DFT results

* Rb3MnCo2F9 in No. 194: PBE+U cell length a 6.074 Å, lattice parameter c 14.88 Å
* PZT 50/50 (Pb2ZrTiO6) in No. 123: GGA-PBEsol cell length a 5.682 Å, lattice parameter c 4.058 Å, theoretical density 8.232 g/cm3, average nearest-neighbor distance ⟨d_NN⟩ 2.148 Å
* CoCuSi4 in R-3m, +1.5% biaxial strain in the (0001) plane: GGA-PBEsol cell length a 3.911 Å, lattice parameter c 18.60 Å, theoretical density 4.749 g/cm3, average nearest-neighbor distance ⟨d_NN⟩ 2.321 Å, shortest Si–X distance (X in the first shell) 2.272 Å, maximum distance from Si to its first-shell neighbors 2.769 Å
* thorium diselenide (ThSe2) in No. 62: r²SCAN cell length a 7.627 Å, b-axis length 4.459 Å, lattice parameter c 9.103 Å, theoretical density 8.367 g/cm3, average nearest-neighbor distance ⟨d_NN⟩ 2.991 Å [expt.: a = 7.61, b = 4.42, c = 9.064 Å (diffraction, on the paper's own axes), density 8.5 g/cm³]